DFT results

Calculations on Sc₂Sb (P4/nmm, #129) with r2SCAN yield an average volume per atom of 23.2 Å³ per atom. In experiments on it, the volume is 23.09 Å³/atom (293 K, diffraction).

Calculations on FeGa₆Ge₂ (P6̄2m, #189) with r2SCAN yield an average volume per atom of 16.7 Å³ per atom.

With r2SCAN, we obtain for AgGaGeS₄ (P1, #1) an average volume per atom of 23.0 Å³ per atom.

With r2SCAN, we obtain for Ti₂PbC (P6₃/mmc, #194) an average volume per atom of 15.6 Å³ per atom.

Calculations on U₂V₂O₁₁ (P2₁/c, #14) with r2SCAN yield an average volume per atom of 16.1 Å³ per atom. Experiment gives U2V2O11 (P21/c) a volume of 15.70 Å³/atom (diffraction).

Calculations on TlCu(CO3)(OH) (P63/m) with r2SCAN+rVV10 yield an average volume per atom of 12.7 Å³ per atom.

With SCAN, we obtain for SrZrO3 (Pnma) an average volume per atom of 13.8 Å³ per atom. As measured, it has a volume of 13.79 Å³/atom (diffraction).

With r2SCAN, we obtain for Zr₄Fe₄Ge₇ (I4/mmm, #139) an average volume per atom of 15.7 Å³ per atom.

With r2SCAN+U+rVV10, we obtain for NH₄MgPO₄·H₂O (Pc, #7) (NSP calculation) an average volume per atom of 8.2 Å³ per atom.

Calculations on Nb₂Te (P4/nmm, #129) with rev-vdW-DF2 yield an average volume per atom of 21.5 Å³ per atom.

Calculations on thiospinel CuV₂S₄ with r2SCAN yield an average volume per atom of 17.1 Å³ per atom.

With r2SCAN+U, we obtain for Sr₂MnSn₂O₈ (C2/m, #12) an average volume per atom of 14.0 Å³ per atom.

With r2SCAN+rVV10, we obtain for Mg₃Se₂S (P3̄m1, #164) an average volume per atom of 19.3 Å³ per atom.

Calculations on NdMn₂Ge₂ (I4/mmm, #139) with r2SCAN yield an average volume per atom of 19.0 Å³ per atom.

With r2SCAN, we obtain for Ti₃Se (I4̄, #82) an average volume per atom of 16.2 Å³ per atom.

Calculations on Fe2Ni5Al (P4/mmm) with r2SCAN yield an average volume per atom of 11.1 Å³ per atom.

With r2SCAN, we obtain for NaTlBi₂ (P4/mmm, #123) an average volume per atom of 30.0 Å³ per atom.

Calculations on MnPd₄ (I4/m, #87) with r2SCAN yield an average volume per atom of 14.9 Å³ per atom.

With r2SCAN, we obtain for ScV2Ga4 (I4/mmm) an average volume per atom of 15.7 Å³ per atom.

Calculations on CuRhTe4 (P2/m) with r2SCAN0 yield an average volume per atom of 25.7 Å³ per atom.

With r2SCAN+rVV10, we obtain for BaCaSi (Pnma) an average volume per atom of 32.6 Å³ per atom.

With r2SCAN, we obtain for GdB3O6 (C2/c) an average volume per atom of 9.8 Å³ per atom. In the lab, it shows a volume of 9.81 Å³/atom (diffraction).

Calculations on SmGaGe (P3m1) with r2SCAN yield an average volume per atom of 21.7 Å³ per atom.

With r2SCAN, we obtain for Au₆Ga₅ (Cm, #8) an average volume per atom of 18.1 Å³ per atom.